formula, symmetry, case, method, remark, result, expt.
BN, Fmm2, "sheet, number of layers: 1", DFT-LDA, -, m_h* (harmonic average over directions) 0.617 m_0, -
Pt3PdSi4, Pmc21, -, r2SCAN meta-GGA, -, N(E) within ~0.4 eV of E_F 0.239 states/eV per atom, -
NaBiS2, R-3m, -, PBE+D3(BJ), -, calculated E_g (direct) 1.669 eV, "NaBiS2 (alloy, Fm-3m): band gap 1.4 eV (nanostructure, optical absorption)"
BaSrZrTiO6, I-4, -, r2SCAN meta-GGA, doubtful, m_h* (harmonic average over directions) 1.401 m_0, -
(101) Ni2TlS2 surface, I4/mmm, thickness t = 7.1 Å, DFT-LDA, -, E_surf 0.66 J/m2, -
(010) SnSiO4 surface, Cmmm, thickness t = 6.4 Å, HSE06@PBE, -, calculated E_g (direct) 3.377 eV, -
AuCu3Sn4, P2/m, "neutral Sn-on-Cu antisite (site 1 of 3), 32-atom cell", DFT (PBE), -, mean outward relaxation of the nearest neighbours around the defect 0.180 angstrom; displacement d_max of the most displaced host atom 0.230 angstrom, -
Hf2Se3Te, P3m1, "selenium-site iodine (I_Se) (site 2 of 3), 1 out of 12", PET-OMat-S (machine-learned potential), doubtful: it includes the strain energy of another functional's geometry, energy of substitution 0.59 eV, -
(100) BaAl4 surface, I4/mmm, thickness t = 11.4 Å, DFT (PBE), doubtful, N(E) within ~0.2 eV of E_F 0.443 states/eV per atom, -
CaF2, -, "(111) film, thickness ~9 Å, Cl replacing the outermost F atoms", HSE06 hybrid DFT, -, electron affinity (EA) 2.65 eV, -
Si3GeSn2, I-4m2, -, HSEsol, -, calculated E_g (direct) 0.799 eV, -
InAlP2, P3m1, -, DFT (PBEsol), -, V/N 22.8 A^3/atom, -